{"compound": "Ag2S", "space_group": "P212121", "method": "HSE", "theoretical direct band gap [eV]": 0.11, "lab value": "Ag2S (P21/c): band gap = 1.0 eV (diffuse reflectance spectroscopy)"}